BeHgS2 (Cm); LDA; computed band gap: 1.01 eV
CuPdRhSc (Pmmm, No. 47); PBEsol; Poisson's ratio (Hill average): 0.317; longitudinal speed of sound in a polycrystal: 5.348 km/s; transverse speed of sound in a polycrystal: 2.767 km/s; elastic Debye temperature: 379.6 K
Ag2Cl3Na (I4/mmm, No. 139); PBEsol; volume: 20.6 Å³ per atom
cubic perovskite LiO3Ta; PBEsol0; computed smallest direct gap: 5.234 eV [expt.: LiO3Ta (R3c): smallest direct gap = 4.9 eV (298 K)]
Ba2PbSnSe3S (Pm), +2% uniaxial strain along [001]; PBEsol; energy relative to the unstrained cell: 0.763 meV/atom; uniaxial stress, positive in tension: 0.359 GPa
CsNO3 (Pmmn, No. 59); DSH; computed smallest direct gap: 8.755 eV
AlPt3Ta (Cmcm, No. 63), at the lattice parameters of TaAlRu3; HSE06; density of states within about 0.2 eV of the Fermi level: 0.312 states/eV per atom
HfPdGa (P-6m2); PBEsol; density of states within about 0.2 eV of the Fermi level: 0.604 states/eV per atom; shear modulus (Hill average): 60.90 GPa; Young's modulus (Hill average): 161.0 GPa; elastic constant C11: 278.5 GPa; elastic constant C12: 128.2 GPa; elastic constant C13: 104.7 GPa
Al4GaInPd4 (C2/m, No. 12); PBEsol; energy of formation: -0.66 eV per atom
AgBTe2 (I-42d, No. 122); HSE06; density: 6.433 g/cm³; mean distance to the nearest neighbour: 2.415 Å; lattice constant a: 6.100 Å; lattice constant c: 10.38 Å; mean distance from Te to its 2 nearest neighbours: 2.292 Å
delta′-NNb, biaxial ε_∥ = -0.5%, (11-20) plane; LDA; density of states within about 0.2 eV of the Fermi level: 0.199 states/eV per atom; mean Fermi velocity: 5.018 10⁵ m/s; energy relative to the unstrained cell: 1.330 meV/atom; mean in-plane stress, positive in tension: -3.697 GPa
AuV (Pmma, No. 51); PBEsol; volume: 14.8 Å³ per atom
Al3As3InSb (Pm, No. 6); r²SCAN; computed band gap: 1.09 eV
AlI6Rh (C2, No. 5); LDA; hole mass (harmonic mean over directions): 1.147 m_e; shear modulus (Hill average): 13.42 GPa; Young's modulus (Hill average): 33.54 GPa; Poisson's ratio (Hill average): 0.250
KNO2 (Imm2, No. 44); vdW-DF3-opt2; volume: 18.0 Å³ per atom [expt.: KNO2 (Cm): volume = 18.41 Å³/atom (diffraction)]
HHfN (F-43m, No. 216); HSE06; computed smallest direct gap: 3.306 eV
AuF4Mg (P2_1/c, No. 14); HSE06; lowest optical phonon at the zone centre (negative if imaginary): -455.2 cm⁻¹
S3SeSnV (P3m1, No. 156); r2SCAN+D3(BJ); volume: 20.6 Å³ per atom
BaAuO2 (C2/m); PBEsol; static permittivity: 17.3
Li3NbO4 (I4/mmm); optB88-vdW; lowest optical phonon at the zone centre (negative if imaginary): -126.8 cm⁻¹
C5HfSi2W2 (P3m1, No. 156); r²SCAN; density of states within about 0.2 eV of the Fermi level: 0.499 states/eV per atom
AlGa3P2Sb2 (Pmm2, No. 25); PBEsol (remark: doubtful: the gap is so narrow that the bands may be inverted); hole mass (harmonic mean over directions): 0.105 m_e
BiMnRh (F-43m, No. 216); mBEEF; density of states within about 0.4 eV of the Fermi level: 0.671 states/eV per atom; spin polarisation near the Fermi level: -2.94 %; largest spin moment on one atom: 4.138 μB
Au7Si (Fm-3m); PBEsol; lowest optical phonon at the zone centre (negative if imaginary): -43.44 cm⁻¹
Al3NbTa2Ti3W3 (Imm2, No. 44); HSE06; bulk modulus: 193 GPa
CuPt2Zn (I4/mmm, No. 139); HSE06 (remark: doubtful: it includes the strain energy of another functional's geometry); energy of formation: -0.49 eV per atom
wurtzite AlN (P63mc), -1% uniaxial strain along [0001]; r²SCAN; volume: 10.3 Å³ per atom [expt.: unstrained AlN (P63mc): volume = 10.43 Å³/atom (diffraction)]
AsBaNa (P4/nmm, No. 129); PET-OMat-S (machine-learned potential); energy of formation: -0.84 eV per atom
Hf2RhTi (P4/mmm, No. 123), at the lattice parameters of Hf2MnRh; PET-OMat-S (machine-learned potential) (remark: without LO-TO splitting); top optical phonon: 264 cm⁻¹
HgKO2Rb (I4mm, No. 107); r²SCAN; volume: 23.0 Å³ per atom
Al2CoMo (P4/mmm, No. 123); TM (remark: not the ground state; doubtful); density of states within about 0.2 eV of the Fermi level: 0.822 states/eV per atom; mean Fermi velocity: 2.869 10⁵ m/s
CdMg2S4Zn (Cm, No. 8); HSE06; computed band gap: 3.40 eV